Calculated properties

CaMg₆NiO₈ in P4/mmm, no. 123
functional: r2SCAN+U
bulk modulus: 159 GPa

Mg3AgAl3Ge2 in P-62m
functional: r²SCAN
bulk modulus: 75 GPa

Sc2TiNiIr2Al3 in Amm2
functional: r²SCAN
bulk modulus: 148 GPa

epsilon-Fe₂O₃
functional: r2SCAN+U
bulk modulus: 185 GPa
measured: Fe2O3 (epsilon, orthorhombic, Pna21): bulk modulus 173 GPa (nanostructure, synchrotron powder XRD in diamond anvil cell)

Dy₃Sc₂S₇ in C2/m, no. 12
functional: r²SCAN
bulk modulus: 88 GPa

Sc₃Ti in P6₃/mmc, no. 194
functional: r²SCAN
bulk modulus: 62 GPa

MgAl2Si2 in P-3m1
functional: r²SCAN
bulk modulus: 70 GPa

Ca₄Zn₃In in I4/mmm, no. 139
functional: r²SCAN
bulk modulus: 37 GPa